DFT results

FeNbO4 (iron orthoniobate) in Cmmm | DFT (PBE) (remark: doubtful) | calculated widest gap near the Fermi level 0.513 eV | calculated gap between filled and empty levels 0.513 eV [measured: FeNbO4 (phase not stated): optical gap = 2.05 eV (indirect, photoelectrolysis quantum efficiency)]
c-boron nitride, C-for-N substitution (CN), sublattice concentration 1/27 | PBE+D3 | calculated widest gap near the Fermi level 4.118 eV | calculated gap between filled and empty levels 0.000 eV [measured: undoped BN (cubic, F-43m): band gap = 6.4 eV]
CsAuSe in Cmcm, neutral Cs-on-Au antisite, 24-atom cell | TPSS | calculated widest gap near the Fermi level 1.871 eV | calculated gap between filled and empty levels 1.871 eV
TiO2-II in Pbcn, neutral Ti vacancy, 24-atom cell | DFT (PBEsol) | calculated widest gap near the Fermi level 2.179 eV | calculated gap between filled and empty levels 0.000 eV [measured: TiO2 (Pbcn): optical gap = 3.18 eV (nanostructure, roughly, taken as an indirect gap, at an unstated temperature, by EELS and diffuse reflectance, on a nanocrystalline powder)]
Al2AsPO8 in I-4, Hg-for-Al substitution (HgAl), sublattice concentration 1/4 | HSE06@PBE | calculated widest gap near the Fermi level 3.713 eV | calculated gap between filled and empty levels 1.353 eV | net spin moment of the cell 1 μB | largest spin moment on one atom 0.177 μB
AlBNP in P-6m2, Ti substituting for Al, under +1.5% of biaxial strain in the (0001) plane (on the ordered crystal's own axes), 25% Ti | HSEsol | calculated widest gap near the Fermi level 0.976 eV | calculated gap between filled and empty levels 0.000 eV
B4N3P in Cm | GFN1-xTB (tight binding) | calculated widest gap near the Fermi level 3.677 eV | calculated gap between filled and empty levels 3.677 eV
GeSb2Te4 (GST124), Br-for-Te substitution (BrTe) (3-fold site) in a sheet, Br doping level: 6.25% | DFT (PBEsol) | calculated widest gap near the Fermi level 0.647 eV | calculated gap between filled and empty levels 0.000 eV